Computed values

Q: What does DFT-PBEsol give for Sc₆YGaN₈ (space group #2) (remark: doubtful: it relaxed to a cell whose proportions differ from the given one's by over 8%)?
A: The directional harmonic mean hole mass ⟨1/mh*⟩⁻¹ is 0.358 m_0 and the enthalpy of mixing ΔH_mix from the C2/m end members Sc₃YN₄ and Sc₃GaN₄ is 19.52 meV atom⁻¹.

Q: What does DFT-r2SCAN give for ordered InP₀.₅As₀.₅ (space group #115)?
A: The directional harmonic mean hole mass ⟨1/mh*⟩⁻¹ is 0.101 m_0.

Task: estimate the DFT-PBE result for NaTaO3 (space group R-3) (remark: doubtful).
Answer: directional harmonic mean hole mass ⟨1/mh*⟩⁻¹ 2.502 m_0

Q: What does PBE+D3(BJ) give for BiSbSe2Te (space group R3m)?
A: The directional harmonic mean hole mass ⟨1/mh*⟩⁻¹ is 0.128 m_0, the VRH shear modulus G is 24.64 GPa, the E_Hill is 61.23 GPa, the elastic constant C11 is 83.62 GPa and the elastic constant C12 is 24.11 GPa.

Q: What does DFT-PBEsol give for ordered K₂.₅Na₀.₅AuO (space group #139) (remark: doubtful)?
A: The directional harmonic mean hole mass ⟨1/mh*⟩⁻¹ is 1.351 m_0.

Task: estimate the DFT (LDA) result for a freestanding sheet of ordered SnSe₁.₂₅S₀.₇₅ (space group #8) (2 monolayers).
Answer: directional harmonic mean hole mass ⟨1/mh*⟩⁻¹ 0.394 m_0

Task: estimate the DFT-PBEsol result for ordered Sc₀.₆Al₀.₂In₀.₂N (space group #8).
Answer: directional harmonic mean hole mass ⟨1/mh*⟩⁻¹ 0.579 m_0 and enthalpy of mixing ΔH_mix from the C2/m end members Sc₃In₂N₅ and Sc₃Al₂N₅ 24.50 meV atom⁻¹

Task: estimate the rev-vdW-DF2 result for a freestanding sheet of alpha-mercury(I) molybdate (space group #15) (number of layers: 1) (remark: doubtful).
Answer: directional harmonic mean hole mass ⟨1/mh*⟩⁻¹ 0.813 m_0

Q: What does DFT-PBEsol give for ordered AlAs₀.₂₅P₀.₇₅ (space group #215)?
A: The directional harmonic mean hole mass ⟨1/mh*⟩⁻¹ is 0.325 m_0, the VRH shear modulus G is 44.12 GPa, the E_Hill is 112.5 GPa, the highest phonon frequency at q = 0 for the cell used in the calculation is 423.2 cm⁻¹, the enthalpy of mixing ΔH_mix from the F4̄3m end members AlP and AlAs is 5.259 meV atom⁻¹ and the Voigt-Reuss-Hill Poisson ratio ν_VRH is 0.275.

Q: What does DFT-PBEsol give for Hf₃Si₃N₈ (space group #44) (remark: doubtful)?
A: The directional harmonic mean hole mass ⟨1/mh*⟩⁻¹ is 2.136 m_0.

Q: What does DFT (LDA) give for ScCu₂InO₄ (space group #164) (remark: doubtful)?
A: The directional harmonic mean hole mass ⟨1/mh*⟩⁻¹ is 1.308 m_0.

Task: estimate the DFT (LDA) result for a freestanding sheet of epsilon-indium(II) selenide (number of layers: 1) (remark: doubtful).
Answer: directional harmonic mean hole mass ⟨1/mh*⟩⁻¹ 3.304 m_0

Q: What does DFT-PBE give for AuGaGeTe₄ (space group #82) (remark: doubtful: the gap is so narrow that the bands may be inverted)?
A: The directional harmonic mean hole mass ⟨1/mh*⟩⁻¹ is 0.070 m_0.

Task: estimate the AM05 result for LaY₂ScO₆ (space group #146).
Answer: directional harmonic mean hole mass ⟨1/mh*⟩⁻¹ 1.924 m_0 and enthalpy of mixing ΔH_mix from the R3 end members Y₃ScO₆ and La₃ScO₆ -10.78 meV atom⁻¹

Q: What does DFT-PBEsol give for SrZrO₂ (space group #160) (remark: doubtful: the gap is so narrow that the bands may be inverted)?
A: The directional harmonic mean hole mass ⟨1/mh*⟩⁻¹ is 1.325 m_0.

Q: What does DFT (LDA) give for MgSn₃O₄ (space group #25)?
A: The directional harmonic mean hole mass ⟨1/mh*⟩⁻¹ is 0.633 m_0.

Q: What does DFT-PBE give for ordered Zn₀.₈Cd₀.₂S₀.₂Se₀.₄Te₀.₄ (space group #8)?
A: The directional harmonic mean hole mass ⟨1/mh*⟩⁻¹ is 0.195 m_0 and the enthalpy of mixing ΔH_mix from the Cm end members Zn₅SSe₂Te₂ and Cd₅SSe₂Te₂ is 2.762 meV atom⁻¹.

Q: What does DFT-r2SCAN give for ScInSi2O7 (space group C2)?
A: The directional harmonic mean hole mass ⟨1/mh*⟩⁻¹ is 2.452 m_0.

Task: estimate the DFT-PBE result for Li₂CdCl₄ (space group #227).
Answer: directional harmonic mean hole mass ⟨1/mh*⟩⁻¹ 1.520 m_0, VRH shear modulus G 10.23 GPa, E_Hill 27.54 GPa, elastic constant C11 35.86 GPa, elastic constant C12 26.74 GPa and elastic constant C44 17.42 GPa

Q: What does DFT-r2SCAN give for KNa₂SbS₄ (space group #121)?
A: The directional harmonic mean hole mass ⟨1/mh*⟩⁻¹ is 1.131 m_0 and the highest phonon frequency at q = 0 for the cell used in the calculation is 374.4 cm⁻¹.

Task: estimate the DFT-PBE result for ScInGa₂O₆ (space group #8) (remark: doubtful).
Answer: directional harmonic mean hole mass ⟨1/mh*⟩⁻¹ 1.208 m_0

Q: What does DFT-PBE give for ScIn3Ga2Al2O12 (space group R3) (remark: doubtful)?
A: The directional harmonic mean hole mass ⟨1/mh*⟩⁻¹ is 2.672 m_0.

Q: What does RPBE give for Sc₂AlN₃ (space group #15)?
A: The directional harmonic mean hole mass ⟨1/mh*⟩⁻¹ is 0.411 m_0.

Q: What does DFT-PBE give for ScAlO3 (space group R-3c)?
A: The directional harmonic mean hole mass ⟨1/mh*⟩⁻¹ is 0.931 m_0 and the highest phonon frequency at q = 0 for the cell used in the calculation is 726.2 cm⁻¹.

Task: estimate the DFT-r2SCAN result for 2H-tungsten disulphide (space group #194).
Answer: directional harmonic mean hole mass ⟨1/mh*⟩⁻¹ 0.654 m_0
In experiments on WS2 (single layer, P63/mmc), the hole mass is 0.4 m_e (monolayer, film, 110 K, ARPES).

Q: What does GLLB-SC give for ordered Cd₀.₅Mg₀.₅Se₀.₃₇₅Te₀.₆₂₅ (space group #6)?
A: The directional harmonic mean hole mass ⟨1/mh*⟩⁻¹ is 0.442 m_0.

Task: estimate the PBE+D3(BJ) result for ordered BiSI₀.₇₅Cl₀.₂₅ (space group #6).
Answer: directional harmonic mean hole mass ⟨1/mh*⟩⁻¹ 0.611 m_0 and enthalpy of mixing ΔH_mix from the Pnma end members BiSCl and BiSI 6.815 meV atom⁻¹

Q: What does DFT-r2SCAN give for Ba2SrSn3O9 (space group P-3m1) (remark: doubtful)?
A: The directional harmonic mean hole mass ⟨1/mh*⟩⁻¹ is 1.030 m_0.

Q: What does revTPSS give for ordered W₀.₅Mo₀.₅Te₀.₂₅S₀.₇₅Se (space group #6)?
A: The directional harmonic mean hole mass ⟨1/mh*⟩⁻¹ is 0.972 m_0.

Q: What does vdW-DF2 give for a freestanding sheet of ZrGeTe₄ (space group #36) (2 monolayers)?
A: The directional harmonic mean hole mass ⟨1/mh*⟩⁻¹ is 0.259 m_0.

Q: What does DFT-PBEsol give for MgCdZnO₃ (space group #8) (remark: doubtful)?
A: The directional harmonic mean hole mass ⟨1/mh*⟩⁻¹ is 0.646 m_0.

Task: estimate the LAK result for ordered SrHf₀.₂₅Zr₀.₂₅Ti₀.₅O₃ (space group #139) (remark: doubtful).
Answer: directional harmonic mean hole mass ⟨1/mh*⟩⁻¹ 1.345 m_0